{"compound": "rock-salt SrO", "system": "Ca_Sr center, on 1 of 16 sublattice sites", "method": "GW (G0W0 from HSE06)", "calculated largest eigenvalue gap in the neighborhood of the Fermi level [eV]": 5.345, "calculated highest occupied to lowest unoccupied eigenvalue gap [eV]": 5.345, "observed": "undoped SrO (Fm-3m): band gap = 5.7 eV"}
{"compound": "delafossite ScCuO2", "space_group": "R-3m", "system": "Sr substituting for Sc, 1 in 7", "method": "hybrid DFT (HSE06)", "calculated largest eigenvalue gap in the neighborhood of the Fermi level [eV]": 3.191, "calculated highest occupied to lowest unoccupied eigenvalue gap [eV]": 0.000, "total spin moment per cell [Bohr magnetons]": 1, "largest atomic spin magnetic moment [Bohr magnetons]": 0.186, "observed": "undoped ScCuO2 (3-layer polytype, R-3m): optical gap = 3.88 eV (powder, UV-vis absorption spectra)"}
{"compound": "beta-TeO₃", "system": "Ti_Te center, on 1 of 8 sublattice sites", "method": "DFT (PBEsol)", "calculated largest eigenvalue gap in the neighborhood of the Fermi level [eV]": 1.387, "calculated highest occupied to lowest unoccupied eigenvalue gap [eV]": 0.000, "observed": "undoped TeO3 (VF3-type rhombohedral (phase I, beta-TeO3), R-3c): band gap = 3.25 eV (powder)"}
{"compound": "Al2NP", "space_group": "Pmc21", "system": "As substituting for N, 1 in 16", "method": "hybrid DFT (HSE06)", "remark": "doubtful: the cell isn't fully relaxed", "calculated largest eigenvalue gap in the neighborhood of the Fermi level [eV]": 1.429, "calculated highest occupied to lowest unoccupied eigenvalue gap [eV]": 1.429}
{"compound": "ordered CaSn₀.₅Ge₀.₅Se₂", "space_group": "#10", "system": "Al_Ge center, on 1 of 4 sublattice sites", "method": "SG4", "calculated largest eigenvalue gap in the neighborhood of the Fermi level [eV]": 0.651, "calculated highest occupied to lowest unoccupied eigenvalue gap [eV]": 0.000}
{"compound": "ilmenite NiTiO₃", "space_group": "#148", "system": "Mo_Ti center, on 1 of 8 sublattice sites", "method": "sX-LDA", "remark": "not the ground state; doubtful", "calculated largest eigenvalue gap in the neighborhood of the Fermi level [eV]": 2.248, "calculated highest occupied to lowest unoccupied eigenvalue gap [eV]": 1.717, "total spin moment per cell [Bohr magnetons]": 14, "largest atomic spin magnetic moment [Bohr magnetons]": 1.808}
{"compound": "Ti3Si5C8", "space_group": "Cm", "system": "Ge substituting for Si (site 5 of 5), 1 in 10", "method": "DFT (PBEsol)", "calculated largest eigenvalue gap in the neighborhood of the Fermi level [eV]": 1.130, "calculated highest occupied to lowest unoccupied eigenvalue gap [eV]": 1.130}
{"compound": "Ga₃Al₃P₅As", "space_group": "#3", "system": "neutral P_Al center (next to 1 As and 3 P), supercell size: 24 atoms", "method": "DFT (LDA)", "remark": "doubtful", "calculated largest eigenvalue gap in the neighborhood of the Fermi level [eV]": 0.413}
{"compound": "Li4SeO5", "space_group": "C2/c", "system": "S substituting for Se, 1 in 4", "method": "PBEsol+U", "calculated largest eigenvalue gap in the neighborhood of the Fermi level [eV]": 2.539, "calculated highest occupied to lowest unoccupied eigenvalue gap [eV]": 2.539}
{"compound": "Zn6SeTe5", "space_group": "Cm", "system": "neutral Zn vacancy (site 3 of 6), 36-atom cell", "method": "DFT (PBEsol)", "calculated largest eigenvalue gap in the neighborhood of the Fermi level [eV]": 0.937, "calculated highest occupied to lowest unoccupied eigenvalue gap [eV]": 0.000}
{"compound": "Ga6P5As", "space_group": "P2", "system": "neutral As-on-P antisite (site 2 of 3), 24-atom cell", "method": "DFT (PBEsol)", "remark": "doubtful: it relaxed to a cell whose proportions differ from the given one's by over 8%", "calculated largest eigenvalue gap in the neighborhood of the Fermi level [eV]": 1.338, "calculated highest occupied to lowest unoccupied eigenvalue gap [eV]": 1.338}
{"compound": "M-type GdTaO₄", "system": "Cl_O center (4-fold site), on 1 of 16 sublattice sites", "method": "HISS", "calculated largest eigenvalue gap in the neighborhood of the Fermi level [eV]": 3.968, "calculated highest occupied to lowest unoccupied eigenvalue gap [eV]": 2.384, "total spin moment per cell [Bohr magnetons]": 27, "largest atomic spin magnetic moment [Bohr magnetons]": 6.934}